Relaxed structures from a DFT study of Ni on Y's site in YOF (R-3m)

They can include metastable forms and reference structures, such as a clean host or a free molecule. Learned potentials proposed many of the starting structures, and made any amorphous part.

A periodic cell (F22NiO22Y21, charge -1), relaxed in r2SCAN with forces of up to 0.12 eV/Å left:
66
Lattice="7.5924 -6.5752 0 -7.5924 -2.1917 6.2998 -1.8981 -7.6711 -6.2998" pbc="T T T"
F -0.017 -8.786 -5.618
Y -1.889 -9.901 -4.576
Y 3.796 -13.17 -4.456
Y 1.923 -9.871 -4.546
O 0.03 -10.977 -3.988
O 3.814 -10.947 -4.011
O 1.918 -7.674 -4.03
O -1.831 -7.714 -3.913
O 0.006 -13.169 -2.279
O 1.921 -9.859 -2.261
O -1.878 -9.845 -2.303
O 5.69 -9.846 -2.303
Ni -1.098 -8.146 -2.277
O -0.012 -6.62 -2.305
O -4.013 -6.473 -2.322
Y 0.032 -10.99 -1.731
Y 3.813 -11.005 -1.704
Y -3.795 -10.909 -1.726
Y -5.665 -7.69 -1.716
Y 1.929 -7.675 -1.747
Y 5.681 -7.663 -1.723
Y -0.062 -4.424 -1.711
F -0.088 -8.734 -0.758
F -5.698 -12.055 -0.657
F -1.878 -12.06 -0.697
F -7.597 -8.788 -0.67
F 1.888 -5.501 -0.698
F -0.029 -2.212 -0.676
F 1.826 -12.023 -0.607
F -3.994 -8.874 -0.593
F 3.831 -8.739 -0.644
F -1.902 -5.273 -0.574
F -1.902 -14.305 0.71
F -3.761 -11.011 0.696
F -0.04 -10.918 0.699
F 1.844 -7.706 0.652
F -5.737 -7.624 0.724
F 5.766 -7.628 0.723
F -3.865 -4.377 0.73
F 0.07 -4.384 0.719
F 3.803 -4.408 0.717
F -1.914 -7.655 0.847
Y -1.909 -12.052 1.75
Y -7.568 -8.764 1.72
Y 3.776 -8.798 1.741
Y -3.77 -8.738 1.701
Y -0.055 -8.745 1.737
Y -1.912 -5.5 1.727
Y -5.727 -5.47 1.769
Y 1.909 -5.5 1.752
O -1.915 -9.871 2.316
O 1.852 -9.852 2.306
O -7.614 -6.59 2.316
O -3.833 -6.551 2.327
O 0.01 -6.562 2.321
O 3.768 -6.638 2.267
O -1.888 -3.285 2.285
O -3.799 -8.759 4.014
O -0.021 -8.759 4.02
O -5.727 -5.482 4.044
O -1.907 -5.463 4.028
O -3.822 -2.239 3.988
Y -3.803 -6.565 4.581
Y -0.02 -6.566 4.58
Y -5.717 -3.297 4.565
F -1.917 -7.658 5.612

A periodic cell (F22NiO22Y21, charge -1, atomic moments summing to 1.9 μB), relaxed in r2SCAN:
66
Lattice="7.5924 -6.5752 0 -7.5924 -2.1917 6.2998 -1.8981 -7.6711 -6.2998" pbc="T T T"
F 0.034 -8.804 -5.637
Y 3.78 -13.155 -4.586
Y -1.892 -9.864 -4.581
Y 1.914 -9.863 -4.564
O -1.906 -7.647 -4.225
O 3.795 -11.006 -3.997
O -0.002 -10.939 -3.981
O 1.902 -7.665 -4.015
O 0.02 -13.133 -2.265
O -5.713 -9.869 -2.325
O 1.927 -9.874 -2.325
O 5.683 -9.865 -2.31
O -1.879 -9.688 -2.307
O -3.693 -6.654 -2.293
O -0.101 -6.694 -2.295
Ni -1.907 -7.653 -2.237
Y 3.824 -11.014 -1.725
Y -3.773 -10.891 -1.741
Y -0.007 -10.886 -1.725
Y -5.637 -7.673 -1.719
Y 1.854 -7.696 -1.73
Y 5.677 -7.677 -1.733
Y -0.047 -4.455 -1.711
F -1.904 -11.96 -0.757
F -5.673 -12.038 -0.7
F 1.942 -12.047 -0.707
F -7.572 -8.778 -0.68
F 3.772 -8.808 -0.692
F 1.852 -5.506 -0.727
F -0.031 -2.202 -0.681
F -3.98 -8.881 -0.575
F 0.209 -8.892 -0.552
F -1.901 -5.299 -0.585
F -1.878 -14.156 0.63
F -0.014 -11.064 0.718
F -3.773 -11.029 0.732
F 5.633 -7.693 0.66
F -5.732 -7.614 0.714
F 1.955 -7.615 0.729
F -3.84 -4.375 0.748
F 0.06 -4.375 0.72
F 3.756 -4.38 0.673
F -1.901 -7.661 0.803
Y -1.898 -12.066 1.747
Y -7.572 -8.77 1.72
Y -3.77 -8.751 1.724
Y 3.779 -8.769 1.732
Y -0.031 -8.741 1.724
Y -1.903 -5.499 1.73
Y -5.719 -5.478 1.766
Y 1.907 -5.469 1.775
O -1.896 -9.878 2.3
O 1.86 -9.855 2.297
O -7.604 -6.621 2.349
O -3.821 -6.565 2.317
O 0.021 -6.556 2.31
O 3.816 -6.557 2.318
O -1.877 -3.275 2.3
O -3.801 -8.771 4.024
O -0.02 -8.751 4.032
O -5.72 -5.478 4.03
O -1.897 -5.471 4.015
Y -3.804 -6.566 4.564
Y 0.007 -6.55 4.569
Y -5.712 -3.284 4.562
F -1.909 -7.655 5.633

A periodic cell (F22NiO22Y21, charge +1, atomic moments summing to 1.9 μB), relaxed in r2SCAN with forces of up to 0.10 eV/Å left:
66
Lattice="7.5924 -6.5752 0 -7.5924 -2.1917 6.2998 -1.8981 -7.6711 -6.2998" pbc="T T T"
F -0.043 -8.776 -5.607
Y 3.721 -13.122 -4.651
Y -1.898 -9.942 -4.63
Y 1.891 -9.853 -4.544
O -1.906 -7.65 -4.112
O 3.772 -11.044 -3.972
O 1.87 -7.634 -3.983
O 1.953 -14.193 -3.936
O -0.032 -10.932 -3.922
O 1.958 -9.866 -2.313
O 5.683 -9.838 -2.337
O -1.889 -9.506 -2.318
Ni -1.894 -7.673 -2.334
O -3.484 -6.757 -2.301
O -0.29 -6.778 -2.313
O 0.025 -13.152 -2.235
Y 5.688 -7.655 -1.754
Y 3.868 -10.964 -1.709
Y -3.853 -10.939 -1.711
Y 0.074 -10.926 -1.685
Y -5.656 -7.721 -1.698
Y 1.901 -7.72 -1.705
Y -0.057 -4.391 -1.701
F 2.04 -12.095 -0.812
F -1.917 -11.88 -0.818
F 1.766 -5.553 -0.85
F -5.701 -12.009 -0.672
F -7.549 -8.781 -0.675
F 3.798 -8.807 -0.683
F -0.046 -2.222 -0.683
F -4.012 -8.921 -0.567
F -1.889 -5.234 -0.569
F 0.239 -8.908 -0.546
F -1.874 -14.194 0.635
F 0.022 -11.155 0.674
F 5.695 -7.665 0.688
F -5.734 -7.591 0.698
F 2.001 -7.572 0.73
F 0.103 -4.374 0.716
F 3.692 -4.386 0.666
F -3.791 -11.059 0.774
F -1.906 -7.65 0.768
F -3.842 -4.363 0.763
Y -1.894 -12.066 1.74
Y -3.752 -8.752 1.721
Y 3.786 -8.769 1.738
Y -7.517 -8.731 1.658
Y -0.03 -8.716 1.72
Y -1.921 -5.517 1.735
Y -5.705 -5.47 1.782
Y 1.9 -5.473 1.816
O -1.869 -9.879 2.272
O 1.851 -9.838 2.281
O -3.828 -6.579 2.32
O 0.011 -6.544 2.318
O -1.848 -3.282 2.332
O -7.593 -6.652 2.378
O -3.789 -8.79 4.023
O -0.025 -8.73 4.044
O -5.728 -5.453 4.031
O -1.936 -5.477 4.035
O -3.833 -2.206 3.963
Y -5.73 -3.274 4.546
Y -3.836 -6.58 4.556
Y -0.017 -6.539 4.562
F -1.931 -7.646 5.647

A periodic cell (F22NiO22Y21, charge +1, atomic moments summing to 3.7 μB), relaxed in r2SCAN with forces of up to 0.18 eV/Å left:
66
Lattice="7.5924 -6.5752 0 -7.5924 -2.1917 6.2998 -1.8981 -7.6711 -6.2998" pbc="T T T"
F 0.017 -8.816 -5.626
Y 3.756 -13.143 -4.709
Y -1.891 -9.899 -4.635
Y 1.896 -9.864 -4.545
O -1.916 -7.633 -4.238
O 1.857 -7.634 -3.974
O 1.992 -14.175 -3.916
O 3.787 -11.093 -3.941
O -0.035 -10.929 -3.916
O 1.959 -9.868 -2.324
O 5.681 -9.835 -2.33
O -1.873 -9.481 -2.305
Ni -1.923 -7.637 -2.34
O -0.301 -6.806 -2.261
O 0.026 -13.15 -2.24
O -3.474 -6.778 -2.197
Y 5.69 -7.654 -1.759
Y -3.845 -10.928 -1.707
Y 0.066 -10.917 -1.681
Y 3.857 -10.936 -1.684
Y -5.688 -7.727 -1.681
Y 1.904 -7.72 -1.701
Y -0.06 -4.388 -1.682
F 2.038 -12.089 -0.796
F -1.917 -11.87 -0.827
F 1.774 -5.55 -0.828
F -5.681 -12.022 -0.693
F -7.572 -8.792 -0.677
F 3.774 -8.806 -0.691
F -0.046 -2.202 -0.686
F -4.018 -8.92 -0.563
F -1.897 -5.238 -0.57
F 0.255 -8.912 -0.541
F -1.875 -14.133 0.602
F 0.015 -11.172 0.687
F 5.638 -7.693 0.654
F -5.749 -7.597 0.697
F 2.018 -7.568 0.746
F 0.102 -4.363 0.716
F 3.702 -4.384 0.66
F -3.793 -11.077 0.788
F -1.906 -7.648 0.777
F -3.835 -4.36 0.773
Y -7.546 -8.759 1.643
Y -3.758 -8.755 1.72
Y 3.791 -8.77 1.744
Y -0.027 -8.721 1.716
Y -1.913 -5.506 1.733
Y -1.891 -12.074 1.751
Y -5.71 -5.478 1.779
Y 1.908 -5.465 1.806
O -1.872 -9.88 2.269
O 1.85 -9.847 2.281
O -3.829 -6.578 2.317
O 0.02 -6.539 2.308
O -1.833 -3.263 2.346
O -7.6 -6.688 2.402
O -3.793 -8.786 4.02
O -0.025 -8.727 4.03
O -5.737 -5.464 4.03
O -1.928 -5.475 4.021
O -3.843 -2.199 3.964
Y -5.733 -3.285 4.543
Y -3.835 -6.568 4.551
Y -0.014 -6.534 4.551
F -1.928 -7.644 5.624

A periodic cell (F22NiO22Y21, charge +3), relaxed in r2SCAN with forces of up to 0.16 eV/Å left:
66
Lattice="7.5924 -6.5752 0 -7.5924 -2.1917 6.2998 -1.8981 -7.6711 -6.2998" pbc="T T T"
F -0.138 -8.717 -5.499
Y 3.636 -13.061 -4.813
Y -1.923 -9.914 -4.631
Y 1.858 -9.826 -4.523
O -0.037 -10.966 -3.954
O 1.872 -7.605 -4.003
O -2.085 -7.54 -4.04
O 1.99 -14.156 -3.88
O 3.746 -11.08 -3.887
O -2.598 -7.277 -2.731
O 5.699 -9.782 -2.336
O -1.674 -9.562 -2.279
O -0.166 -6.89 -2.258
O -0.022 -13.184 -2.247
O 1.906 -9.811 -2.248
Y 5.696 -7.615 -1.776
Y -3.912 -10.957 -1.657
Y 0.108 -11.023 -1.712
Y 3.862 -10.776 -1.658
Y -5.822 -7.808 -1.658
Y 1.982 -7.663 -1.71
Y -0.087 -4.352 -1.67
Ni -1.41 -7.961 -1.619
F 2.277 -12.255 -1.068
F -1.933 -11.875 -0.817
F 1.757 -5.527 -0.787
F -7.625 -8.806 -0.653
F -3.937 -8.793 -0.676
F 3.82 -8.72 -0.673
F -1.984 -5.352 -0.689
F -0.043 -2.196 -0.672
F -5.781 -11.988 -0.622
F -0.021 -8.777 -0.583
F -1.932 -14.171 0.627
F 0.111 -11.198 0.596
F 3.675 -4.373 0.636
F -5.798 -7.573 0.678
F -1.914 -7.619 0.706
F 1.963 -7.612 0.731
F 5.685 -7.634 0.668
F -0.009 -4.359 0.709
F -3.857 -4.312 0.738
F -3.819 -11.051 0.759
Y -1.902 -12.059 1.733
Y -7.559 -8.732 1.666
Y -3.763 -8.736 1.682
Y -1.944 -5.476 1.721
Y -0.019 -8.701 1.768
Y 3.783 -8.749 1.772
Y -5.714 -5.472 1.807
Y 1.862 -5.478 1.774
O -1.866 -9.865 2.224
O 1.835 -9.843 2.299
O -3.837 -6.561 2.285
O -0.034 -6.521 2.304
O -7.633 -6.685 2.419
O -1.841 -3.218 2.391
O -3.788 -8.753 3.98
O -0.037 -8.705 4.031
O -5.766 -5.468 4.024
O -1.989 -5.436 4.022
O -3.877 -2.238 3.988
Y -3.869 -6.553 4.53
Y -0.072 -6.508 4.551
Y -5.773 -3.292 4.56
F -1.966 -7.616 5.567

A periodic cell (F22NiO22Y21, charge -3), relaxed in r2SCAN:
66
Lattice="7.5924 -6.5752 0 -7.5924 -2.1917 6.2998 -1.8981 -7.6711 -6.2998" pbc="T T T"
F 0.086 -8.832 -5.685
Y -1.863 -9.793 -4.566
Y 1.91 -9.848 -4.566
Y 3.751 -13.143 -4.538
O -1.991 -7.608 -4.527
O 0.038 -10.983 -4.032
O 3.826 -10.955 -4.046
O 1.987 -9.914 -2.363
Ni -0.962 -8.203 -2.401
O 0.014 -13.139 -2.27
O -5.724 -9.882 -2.323
O -1.895 -9.823 -2.331
O 5.689 -9.841 -2.295
O -0.002 -6.604 -2.278
O -3.966 -6.491 -2.343
Y -3.763 -10.883 -1.755
Y 0.018 -10.852 -1.76
Y 1.83 -7.747 -1.752
Y 3.815 -11.02 -1.735
Y -5.655 -7.655 -1.719
Y 5.662 -7.668 -1.712
Y -0.05 -4.458 -1.7
F -1.9 -11.962 -0.772
F -5.651 -12.057 -0.716
F -7.588 -8.79 -0.679
F 3.725 -8.809 -0.698
F 1.88 -5.478 -0.701
F -0.024 -2.192 -0.677
F 1.861 -11.987 -0.62
F -3.988 -8.86 -0.592
F -1.91 -5.279 -0.575
F 0.478 -9.071 -0.359
F -1.842 -14.069 0.595
F 5.545 -7.737 0.616
F -3.749 -11 0.692
F -5.745 -7.608 0.714
F 1.954 -7.573 0.745
F 0.048 -4.381 0.724
F 3.78 -4.39 0.663
F -0.07 -11.094 0.79
F -1.874 -7.66 0.834
F -3.853 -4.379 0.755
Y 3.762 -8.776 1.728
Y -3.774 -8.741 1.707
Y -1.901 -5.482 1.721
Y -1.899 -12.057 1.757
Y -7.629 -8.828 1.754
Y -0.044 -8.737 1.771
Y -5.752 -5.487 1.764
Y 1.908 -5.475 1.767
O -5.635 -9.854 2.245
O -1.912 -9.859 2.321
O 1.845 -9.863 2.313
O -3.828 -6.555 2.311
O 3.778 -6.605 2.302
O 0.015 -6.549 2.326
O -1.898 -3.271 2.283
O -7.616 -6.624 2.367
O -3.802 -8.758 4.022
O -5.716 -5.477 4.04
O -1.899 -5.471 4.005
O -0.021 -8.75 4.051
Y -3.805 -6.573 4.562
Y 0.009 -6.533 4.59
Y -5.71 -3.284 4.569
F -1.906 -7.641 5.619

A periodic cell (F22NiO22Y21, charge -2, atomic moments summing to 1 μB), relaxed in r2SCAN with forces of up to 0.13 eV/Å left:
66
Lattice="7.5924 -6.5752 0 -7.5924 -2.1917 6.2998 -1.8981 -7.6711 -6.2998" pbc="T T T"
F 0.04 -8.808 -5.646
Y -1.878 -9.867 -4.565
Y 1.923 -9.863 -4.56
Y 3.806 -13.164 -4.499
O -1.889 -7.673 -4.143
O 0.043 -10.983 -4.014
O 3.826 -10.945 -4.026
O 1.941 -7.67 -4.047
Ni -1.1 -8.134 -2.354
O 0.016 -13.155 -2.278
O -1.89 -9.92 -2.315
O 1.94 -9.87 -2.302
O 5.698 -9.84 -2.308
O 0.056 -6.557 -2.301
O -3.987 -6.478 -2.339
Y 1.893 -7.683 -1.758
Y 3.819 -11.008 -1.726
Y -3.779 -10.912 -1.742
Y 0.021 -10.939 -1.747
Y -5.653 -7.676 -1.727
Y 5.683 -7.666 -1.73
Y -0.042 -4.426 -1.715
F -5.676 -12.059 -0.692
F -1.889 -12.052 -0.703
F -7.596 -8.792 -0.679
F 3.795 -8.767 -0.681
F 1.917 -5.479 -0.676
F -0.017 -2.185 -0.679
F 1.853 -12.003 -0.62
F -3.975 -8.864 -0.605
F 0.065 -8.817 -0.626
F -1.9 -5.278 -0.589
F -1.88 -14.218 0.664
F -3.761 -11.004 0.688
F -0.039 -10.97 0.717
F 1.897 -7.669 0.68
F 5.671 -7.683 0.671
F -5.739 -7.62 0.705
F -3.85 -4.376 0.729
F 0.062 -4.374 0.712
F 3.816 -4.39 0.689
F -1.904 -7.647 0.847
Y -1.898 -12.053 1.736
Y -7.582 -8.777 1.737
Y 3.783 -8.782 1.723
Y -3.768 -8.738 1.692
Y -0.041 -8.74 1.715
Y -1.904 -5.496 1.711
Y 1.922 -5.491 1.746
Y -5.728 -5.474 1.755
O -1.91 -9.866 2.303
O 1.856 -9.856 2.293
O -7.61 -6.581 2.313
O -3.833 -6.55 2.313
O 0.026 -6.554 2.308
O 3.781 -6.619 2.271
O -1.899 -3.286 2.272
O -3.793 -8.757 4.007
O -0.016 -8.756 4.011
O -5.714 -5.474 4.035
O -1.896 -5.476 4.005
O -3.819 -2.223 3.974
Y -3.798 -6.568 4.568
Y 0.002 -6.559 4.572
Y -5.709 -3.285 4.559
F -1.898 -7.66 5.612

A periodic cell (F22NiO22Y21, atomic moments summing to 1 μB), relaxed in r2SCAN with forces of up to 0.23 eV/Å left:
66
Lattice="7.5924 -6.5752 0 -7.5924 -2.1917 6.2998 -1.8981 -7.6711 -6.2998" pbc="T T T"
F -0.029 -8.782 -5.619
Y -1.899 -9.926 -4.622
Y 3.768 -13.151 -4.478
Y 1.911 -9.868 -4.539
O 0.004 -10.96 -3.958
O 3.803 -10.944 -4.012
O 1.89 -7.668 -4
O -1.824 -7.715 -3.9
O 0.02 -13.17 -2.267
O -5.713 -9.909 -2.31
O 5.696 -9.851 -2.302
O -1.846 -9.752 -2.312
O -0.075 -6.697 -2.318
O -3.98 -6.487 -2.336
O 1.914 -9.859 -2.246
Ni -1.179 -8.098 -2.231
Y 0.064 -11.023 -1.699
Y 3.826 -11.016 -1.703
Y -3.826 -10.93 -1.711
Y -5.647 -7.696 -1.723
Y 1.976 -7.685 -1.72
Y 5.687 -7.658 -1.729
Y -0.061 -4.402 -1.712
F -0.113 -8.723 -0.751
F -5.697 -12.043 -0.661
F -1.888 -12.022 -0.72
F -7.594 -8.788 -0.673
F 1.851 -5.53 -0.727
F -0.033 -2.222 -0.682
F 1.856 -12.032 -0.61
F -3.945 -8.872 -0.614
F 3.834 -8.731 -0.646
F -1.884 -5.309 -0.594
F -1.898 -14.303 0.708
F -3.782 -11.003 0.709
F -0.029 -10.929 0.693
F 1.842 -7.715 0.654
F -5.722 -7.641 0.707
F 5.781 -7.627 0.728
F -3.836 -4.371 0.73
F 0.069 -4.382 0.708
F 3.767 -4.396 0.713
F -1.914 -7.655 0.865
Y 3.781 -8.795 1.743
Y -7.548 -8.745 1.664
Y -3.772 -8.743 1.7
Y -0.051 -8.742 1.747
Y -1.917 -5.508 1.728
Y -1.914 -12.05 1.752
Y -5.715 -5.47 1.772
Y 1.902 -5.497 1.761
O -1.912 -9.879 2.314
O 1.861 -9.857 2.306
O -7.605 -6.612 2.324
O -3.84 -6.554 2.327
O 0.014 -6.553 2.327
O 3.767 -6.632 2.263
O -1.866 -3.28 2.309
O -3.79 -8.763 4.012
O -0.019 -8.757 4.022
O -1.917 -5.464 4.028
O -5.734 -5.481 4.05
Y -3.808 -6.567 4.58
Y -0.022 -6.564 4.575
Y -5.713 -3.293 4.559
F -1.922 -7.654 5.619

A periodic cell (F22NiO22Y21, charge +2, atomic moments summing to 1 μB), relaxed in r2SCAN with forces of up to 0.15 eV/Å left:
66
Lattice="7.5924 -6.5752 0 -7.5924 -2.1917 6.2998 -1.8981 -7.6711 -6.2998" pbc="T T T"
F -0.095 -8.74 -5.521
Y 3.679 -13.087 -4.747
Y -1.937 -9.933 -4.606
Y 1.858 -9.823 -4.531
O -1.988 -7.617 -4.153
O -0.037 -10.969 -3.97
O 1.877 -7.598 -4.003
O 1.97 -14.164 -3.877
O 3.746 -11.06 -3.886
O -2.611 -7.282 -2.858
O 1.876 -9.797 -2.253
O 5.694 -9.787 -2.321
O -1.815 -9.689 -2.258
O -0.034 -13.172 -2.238
O -0.135 -6.732 -2.239
Y 5.695 -7.62 -1.759
Y 0.048 -10.998 -1.729
Y -3.843 -10.917 -1.688
Y 3.841 -10.76 -1.66
Ni -1.369 -7.993 -1.749
Y -5.831 -7.81 -1.656
Y 1.95 -7.63 -1.72
Y -0.096 -4.403 -1.686
F 2.308 -12.279 -1.11
F -1.925 -11.939 -0.733
F -3.957 -8.762 -0.661
F 3.797 -8.71 -0.679
F 1.821 -5.5 -0.723
F -2.026 -5.349 -0.675
F -0.052 -2.193 -0.657
F -5.75 -12.005 -0.635
F -7.631 -8.802 -0.643
F -0.032 -8.759 -0.641
F 0.143 -11.115 0.581
F -1.93 -14.178 0.66
F -5.799 -7.551 0.683
F -1.91 -7.632 0.744
F 1.938 -7.635 0.726
F 5.641 -7.649 0.681
F -0.016 -4.385 0.699
F 3.724 -4.371 0.67
F -3.908 -4.316 0.721
F -3.822 -11.022 0.753
Y -1.909 -12.055 1.738
Y -7.557 -8.708 1.71
Y -3.76 -8.726 1.691
Y -1.944 -5.49 1.715
Y 3.771 -8.76 1.776
Y -0.023 -8.712 1.759
Y -5.719 -5.458 1.821
Y 1.871 -5.48 1.769
O -1.871 -9.87 2.238
O 1.834 -9.839 2.327
O -3.84 -6.548 2.301
O -0.019 -6.529 2.308
O -1.886 -3.255 2.339
O -7.633 -6.619 2.38
O -3.787 -8.74 3.989
O -0.037 -8.716 4.033
O -5.763 -5.482 4.043
O -1.954 -5.432 4.023
O -3.863 -2.241 3.997
Y -3.843 -6.536 4.552
Y -0.068 -6.523 4.564
Y -5.767 -3.303 4.586
F -1.949 -7.625 5.602

A periodic cell (F22NiO22Y21, charge +2, atomic moments summing to 4.6 μB), relaxed in r2SCAN with forces of up to 0.24 eV/Å left:
66
Lattice="7.5924 -6.5752 0 -7.5924 -2.1917 6.2998 -1.8981 -7.6711 -6.2998" pbc="T T T"
F 0.011 -8.817 -5.641
Y 3.748 -13.132 -4.752
Y 1.875 -9.859 -4.526
O -1.909 -7.637 -4.227
O 2.017 -14.162 -3.908
O 3.787 -11.115 -3.929
O -0.083 -10.892 -3.87
O 1.804 -7.623 -3.943
O 1.982 -9.879 -2.316
O 5.69 -9.821 -2.338
Ni -1.893 -7.661 -2.336
O 0.043 -13.16 -2.237
O -1.886 -9.413 -2.198
O -3.429 -6.79 -2.166
O -0.353 -6.807 -2.18
Y 5.691 -7.642 -1.779
Y -3.899 -10.974 -1.683
Y 3.883 -10.928 -1.675
Y -5.678 -7.747 -1.685
Y 1.942 -7.737 -1.675
Y -0.053 -4.351 -1.681
Y 0.127 -10.964 -1.646
F -1.919 -11.823 -0.86
F 1.753 -5.563 -0.851
F 2.069 -12.102 -0.8
F -5.705 -12.035 -0.69
F -7.573 -8.791 -0.701
F 3.788 -8.806 -0.686
F -0.044 -2.188 -0.703
F -4.015 -8.947 -0.564
F -1.876 -5.225 -0.568
F 0.258 -8.927 -0.544
F -1.881 -14.127 0.581
F 5.651 -7.691 0.643
F 0.019 -11.217 0.69
F -5.749 -7.603 0.682
F 3.677 -4.371 0.67
F 0.122 -4.344 0.702
F -3.821 -11.095 0.81
F -1.912 -7.643 0.782
F 2.032 -7.554 0.752
F -3.813 -4.352 0.783
Y -7.545 -8.753 1.568
Y -0.001 -2.232 1.595
Y -3.759 -8.752 1.716
Y 3.796 -8.765 1.745
Y -0.032 -8.71 1.711
Y -1.916 -5.511 1.73
Y -1.899 -12.076 1.751
Y -5.701 -5.482 1.776
Y 1.904 -5.457 1.814
O -1.875 -9.882 2.253
O 1.848 -9.847 2.261
O -3.835 -6.582 2.315
O 0.022 -6.521 2.301
O -7.609 -6.733 2.413
O -1.796 -3.237 2.374
O -3.798 -8.798 4.01
O -0.028 -8.717 4.018
O -5.744 -5.457 4.018
O -1.947 -5.481 4.018
O -3.849 -2.209 3.955
Y -3.851 -6.581 4.544
Y -0.023 -6.527 4.535
Y -5.739 -3.277 4.518
F -1.942 -7.64 5.605

A periodic cell (F22NiO22Y21, charge +3), relaxed in r2SCAN with forces of up to 0.14 eV/Å left:
66
Lattice="7.5924 -6.5752 0 -7.5924 -2.1917 6.2998 -1.8981 -7.6711 -6.2998" pbc="T T T"
F -0.11 -8.741 -5.522
Y 3.643 -13.07 -4.8
Y -1.922 -9.922 -4.65
Y 1.862 -9.832 -4.515
O -2.051 -7.576 -4.085
O -0.032 -10.976 -3.957
O 1.876 -7.621 -3.965
O 1.976 -14.176 -3.889
O 3.743 -11.064 -3.899
O -2.674 -7.322 -2.818
O -1.732 -9.648 -2.351
O -5.715 -9.896 -2.253
O 5.707 -9.801 -2.327
O 0.007 -13.178 -2.224
O 1.896 -9.832 -2.214
O -0.259 -7.106 -2.233
Y 5.704 -7.626 -1.765
Y -3.845 -10.957 -1.676
Y 0.084 -11.006 -1.7
Y -5.799 -7.79 -1.658
Y 1.963 -7.688 -1.693
Y -0.08 -4.354 -1.657
Y 3.868 -10.785 -1.645
Ni -1.609 -8.047 -1.583
F 2.336 -12.285 -1.04
F -1.921 -11.909 -0.752
F -3.585 -8.65 -0.784
F 1.73 -5.56 -0.805
F 3.819 -8.73 -0.663
F -1.98 -5.404 -0.704
F -0.041 -2.208 -0.678
F -5.746 -12.016 -0.612
F -7.605 -8.795 -0.637
F -0.224 -8.91 -0.52
F 0.149 -11.268 0.609
F 3.673 -4.401 0.64
F -1.925 -14.188 0.655
F -3.825 -10.97 0.742
F -5.697 -7.665 0.675
F 1.924 -7.652 0.717
F 5.676 -7.644 0.668
F -0.006 -4.38 0.706
F -3.844 -4.329 0.743
F -1.887 -7.596 0.821
Y -1.885 -12.073 1.738
Y -7.558 -8.773 1.691
Y -3.742 -8.739 1.718
Y -1.928 -5.483 1.738
Y 3.798 -8.762 1.787
Y -0.003 -8.704 1.798
Y -5.691 -5.49 1.829
Y 1.871 -5.485 1.786
O -1.844 -9.89 2.244
O 1.872 -9.851 2.33
O -3.828 -6.559 2.318
O 0.002 -6.521 2.339
O -7.603 -6.732 2.44
O -1.849 -3.236 2.366
O -3.784 -8.767 3.991
O -5.753 -5.474 4.049
O -1.955 -5.436 4.032
O -0.016 -8.718 4.057
Y -3.846 -6.554 4.547
Y -0.046 -6.519 4.576
Y -5.74 -3.3 4.585
F -1.951 -7.622 5.575

A periodic cell (F22NiO22Y21, charge -1, atomic moments summing to 1.9 μB), relaxed in r2SCAN with forces of up to 0.14 eV/Å left:
66
Lattice="7.5924 -6.5752 0 -7.5924 -2.1917 6.2998 -1.8981 -7.6711 -6.2998" pbc="T T T"
F 0.008 -8.798 -5.614
Y -1.921 -9.865 -4.553
Y 3.775 -13.169 -4.548
Y 1.893 -9.87 -4.529
O -1.897 -7.657 -4.181
O 3.778 -11.012 -3.961
O -0.024 -10.936 -3.955
O 1.878 -7.675 -3.981
O -5.742 -9.878 -2.295
O 1.908 -9.879 -2.279
O 5.662 -9.862 -2.278
O -1.935 -9.725 -2.278
O -3.706 -6.677 -2.267
O -0.093 -6.636 -2.272
O -0.003 -13.132 -2.245
Ni -1.907 -7.676 -2.198
Y 3.816 -11.021 -1.69
Y -3.808 -10.899 -1.713
Y -0.026 -10.889 -1.694
Y -5.653 -7.691 -1.695
Y 1.833 -7.688 -1.705
Y 5.656 -7.674 -1.712
Y -0.061 -4.448 -1.691
F -5.705 -12.053 -0.668
F 1.921 -12.066 -0.683
F -1.922 -11.987 -0.703
F -7.601 -8.773 -0.667
F 3.765 -8.793 -0.659
F 1.847 -5.497 -0.673
F -0.042 -2.2 -0.663
F 0.136 -8.863 -0.562
F -1.925 -5.312 -0.564
F -4.02 -8.895 -0.545
F -1.912 -14.185 0.669
F -0.029 -11.028 0.734
F 5.64 -7.682 0.696
F -5.748 -7.624 0.743
F 1.916 -7.633 0.746
F 0.026 -4.374 0.745
F 3.746 -4.379 0.713
F -3.808 -11.032 0.76
F -1.928 -7.67 0.816
F -3.865 -4.375 0.756
Y -7.585 -8.761 1.748
Y -3.798 -8.752 1.746
Y -0.054 -8.747 1.737
Y -1.923 -5.502 1.748
Y -1.925 -12.067 1.773
Y 3.756 -8.773 1.757
Y -5.738 -5.478 1.79
Y 1.888 -5.468 1.796
O -1.923 -9.881 2.324
O 1.843 -9.86 2.32
O -3.838 -6.566 2.339
O -0.003 -6.559 2.332
O 3.791 -6.567 2.338
O -1.914 -3.28 2.317
O -7.63 -6.598 2.351
O -3.824 -8.769 4.048
O -0.041 -8.754 4.045
O -1.919 -5.472 4.039
O -5.739 -5.484 4.051
Y -3.824 -6.57 4.591
Y -0.014 -6.554 4.589
Y -5.736 -3.289 4.585
F -1.93 -7.661 5.649
